Computed values

DFT-LDA gives Zr2VMo3N6 [P312] a density of states within about 0.4 eV of the Fermi level of 0.369 states/eV per atom.
r²SCAN predicts that tetragonal Ga4CuIr [I422, no. 97] has a volume of 15 Å³/atom.
r²SCAN predicts that orthorhombic In2PdBa [Cmcm, no. 63] has a volume of 28 Å³/atom.
PET-OMat-S (machine-learned potential) predicts that Ag2ZnTiTe4 [I-4] has a lowest optical phonon at the zone centre (negative if imaginary) of 32.54 cm⁻¹.
vdW-DF2 gives tetragonal MnCrCaP2 [I-4m2, no. 119] (-3% biaxial strain in the (100) plane) a net moment of 0.6 μB/atom.
N12 gives orthorhombic SnCdPAs [I2_12_12_1, no. 24] (+2% biaxial strain in the (100) plane, other dimensions held) a lowest optical phonon at the zone centre (negative if imaginary) of 56.90 cm⁻¹.
GGA-PBEsol predicts that cubic InRhPtSc [F-43m, no. 216] has a lowest optical phonon at the zone centre (negative if imaginary) of 106.8 cm⁻¹.
SCAN+rVV10 predicts that triclinic C2ClNO [P-1, no. 2] (at 6 GPa) has a volume of 13 Å³/atom.
optB88-vdW predicts that trigonal SnHfS2Te2 [P3m1, no. 156] has a volume of 28 Å³/atom.
r²SCAN predicts that trigonal Mg3Pb3Se5Te [P3m1, no. 156] (remark: without LO-TO splitting) has a top optical phonon of 292 cm-1.
GGA-PBEsol predicts that tetragonal AlMg2LiTe4 [I-42m, no. 121] (at 1.5 GPa) has a lattice constant a of 6.302 Å, a lattice constant c of 12.16 Å, a density of 4.078 g/cm³, a mean distance to the nearest neighbour of 2.650 Å and a mean distance from the Li site to its 4 nearest neighbours of 2.695 Å.
v2-sregTM predicts that cubic perovskite SrFeO3 [Pm-3m] has a net moment of 0.7 μB/atom. As measured, it has a saturation moment per atom of 0.7 μB (in a saturating field, 4 K, pulsed-field magnetization along [111]).
HSE gives monoclinic Bi2EuLi3S6 [C2/m, no. 12] a net moment of 0.5 μB/atom.
HSE predicts that ilmenite lithium metaniobate (+2% biaxial strain in the (11-20) plane, other dimensions held) has a computed smallest direct gap of 5.561 eV, an energy relative to the unstrained cell of 5.046 meV/atom and a mean in-plane stress, positive in tension of 3.470 GPa. As measured, unstrained LiNbO3 (R3c) has a smallest direct gap of 4.12 eV (optical absorption).
r²SCAN gives Cu4Zr2Se3S3 [Cm] a mean electron mass of 0.67 m_e.
optPBE-vdW gives ZnHgO2 [C2/c] (-3% biaxial strain in the (001) plane) a volume of 14 Å³/atom.